Crystal; Symmetry; Case; Functional; Remark; Result; expt.
ZrGa2; P6/mmm; -; PET-OMat-S (machine-learned potential); -; volume 18.1 Å³/atom; ZrGa2 (Cmmm): volume 17.69 Å³/atom (diffraction)
Mg5Se2Te3; I-4m2; -; vdW-DF-C09; -; "shear modulus (Hill average) 13.50 GPa; Young's modulus (Hill average) 36.46 GPa; elastic constant C11 62.84 GPa; elastic constant C12 25.90 GPa; elastic constant C13 35.52 GPa"; -
B2Al4P3As3; P3m1; -; DFT-PBEsol; -; calculated band gap 0.27 eV; -
Mg3ZnSe3Te; Cm; -; DFT-HSE06; -; "mean distance from Zn to its 4 nearest neighbours 2.549 Å; mean distance from Mg to its 4 nearest neighbours 2.627 Å"; -
HfTi2Pt4Bi4; I-42m; -; DFT-PBEsol; -; mean electron effective mass 0.28 m_e; -
KMgBiCl6; P312; -; DFT-PBEsol; -; "lowest optical phonon at the zone centre (negative if imaginary) 33.24 cm⁻¹; mean electronic relative permittivity 3.061; long-wavelength refractive index (mean over directions) 1.750; birefringence (extraordinary less ordinary index) -0.155"; -
ZrPd2Cu; I4/mmm; -; DFT-PBEsol; -; "elastic constant C13 142.8 GPa; elastic constant C33 266.5 GPa; elastic constant C44 82.43 GPa; Drude plasma energy (mean over directions) 4.582 eV; Drude plasma energy (in the basal plane) 4.604 eV; Drude plasma energy (along c) 4.537 eV"; -
Mg2GeO4; Imma; +2% strain applied along the [001] axis; DFT-r2SCAN; -; volume 10.3 Å³/atom; unstrained Mg2GeO4 (Fd-3m): volume 10.01 Å³/atom (diffraction)
HgCd5Se2Te4; P3m1; -; DFT-PBEsol; -; "lowest optical phonon at the zone centre (negative if imaginary) 17.26 cm⁻¹; mean lattice thermal conductivity at 300 K 1.810 W/(m K); lattice thermal conductivity across the c axis at 300 K 1.967 W/(m K); mean lattice thermal conductivity at 300 K with a single isotope of each element 1.824 W/(m K)"; -
HfZrGe2O8; I-4m2; +1.6% biaxial strain in the (100) plane, other dimensions held; DFT-HSE06; -; calculated smallest direct gap 6.009 eV; -
TaCu2; I4/mmm; -; DFT-HSE06; -; "density of states within about 0.4 eV of the Fermi level 0.593 states/eV per atom; highest zone-centre vibration of the computed cell 217.5 cm⁻¹"; -
Ta3GeC; Cmcm; -; HSE03; -; calculated band gap 0.00 eV; -
NaAlS2; R-3m; -; DFT-PBEsol; without LO-TO splitting; highest zone-center phonon frequency 437 cm-1; -
V2Ir3; I4/mmm; -; DFT-r2SCAN; -; "density 15.95 g/cm³; mean distance to the nearest neighbour 2.543 Å; lattice constant a 3.129 Å; lattice constant c 14.43 Å; mean distance from the Ir site to its first shell of neighbours 2.712 Å"; -
Fr6H2BrCl3; Cm; -; DFT-r2SCAN; -; formation energy -1.48 eV/atom; -
Zr2MoPt; Fm-3m; -; DFT-HSE06; without LO-TO splitting; highest zone-center phonon frequency 211 cm-1; -